Simulation summary

Calculations on Nb2ZrC (space group P63/mmc, No. 194) with PBE yield an E_f of -0.34 eV atom⁻¹.
Calculations on delafossite AgInO2 with TPSS yield a V/N of 15.1 A^3/atom. In the lab, it shows a volume of 14.63 Å³/atom (diffraction).
Calculations on TiRhAl2 (space group P4/mmm, No. 123) with PBEsol yield a volumetric mass density of 5.841 g/cc, a mean nearest-neighbour (NN) spacing of 2.739 Å, a length of lattice vector a of 3.880 Å, a c of 3.866 Å and an average distance from the Rh site to its 12 nearest neighbors of 2.740 Å.
Calculations on HfSn3O8 (space group Immm, No. 71) with r²SCAN+rVV10 yield a m_h* (harmonic average over directions) of 1.571 m_0.
Calculations on TaIrCo2 (space group P4/mmm, No. 123) with SevenNet-l3i5 (machine-learned potential) yield a C44 of 89.12 GPa, a polycrystalline Poisson's ratio ν (Hill average) of 0.368, a speed of sound (longitudinal, polycrystalline) of 4.641 km s⁻¹, a S-wave velocity of the polycrystalline material of 2.118 km s⁻¹ and a Debye temperature Θ_D from the average sound velocity of 300.3 K.
Calculations on NaGe2 (space group P-3m1, No. 164) with LDA yield a C13 of 18.16 GPa, a C33 of 36.27 GPa, a C44 of 10.16 GPa, a polycrystalline Poisson's ratio ν (Hill average) of 0.289, a speed of sound (longitudinal, polycrystalline) of 3.824 km s⁻¹ and a S-wave velocity of the polycrystalline material of 2.082 km s⁻¹.
With r²SCAN+D3(BJ), we obtain for HgBr2 (space group R-3m) a V/N of 29.8 A^3/atom. Experimentally, HgBr2 (Cmc21) has a volume of 32.73 Å³/atom (diffraction).
With PET-OMAD-S (machine-learned potential), we obtain for antiperovskite CdCNi3 a speed of sound (longitudinal, polycrystalline) of 5.739 km s⁻¹, a S-wave velocity of the polycrystalline material of 2.887 km s⁻¹ and a Debye temperature Θ_D from the average sound velocity of 433.0 K. Measurements on it find a Debye temperature of 352 K (cubic anti-perovskite).
Calculations on HfZr2N3 (space group P-3m1) with PBEsol yield a bulk elastic modulus of 273 GPa.
With PBEsol, we obtain for D022 TaAl3 a volumetric mass density of 6.971 g/cc, a mean nearest-neighbour (NN) spacing of 2.709 Å and a mean Ta–neighbor distance (12 nearest neighbors) of 2.810 Å. Experiment gives it a density of 6.889 g/cm³ (X-ray).
With MACE-MPA-0 (machine-learned potential), we obtain for VNbCB (space group R3m, No. 160) a C44 of 215.1 GPa, a polycrystalline Poisson's ratio ν (Hill average) of 0.251, a speed of sound (longitudinal, polycrystalline) of 8.787 km s⁻¹, a S-wave velocity of the polycrystalline material of 5.066 km s⁻¹ and a Debye temperature Θ_D from the average sound velocity of 761.9 K.
Calculations on MgZnSSe (space group P3m1, No. 156) (at 1.5 GPa) with PBEsol yield a length of lattice vector a of 3.938 Å, a c of 6.533 Å, a volumetric mass density of 3.798 g/cc, a mean nearest-neighbour (NN) spacing of 2.400 Å, a shortest bond length from Se to its first coordination sphere of 2.422 Å and a longest Se–X distance (X = first-shell neighbor) of 2.485 Å.
With LDA, we obtain for MgPb3Se4 (space group Pm-3m) (remark: doubtful: the cell and its end members may not have kept one structure) a mixing enthalpy with respect to Fm-3m PbSe and Fm-3m MgSe of 79.59 meV per atom.
Calculations on α-MgH2 (+0.5% strain applied along the [110] axis) with PBEsol (remark: doubtful) yield an average lateral strain of -0.042 %.
With PBEsol, we obtain for Si2CSn (space group Fmm2, No. 42) a bulk elastic modulus of 99 GPa.
With LDA, we obtain for cubic BAs (space group F-43m) (-2.4% biaxial strain in the (001) plane) a m_h* (harmonic average over directions) of 0.230 m_0.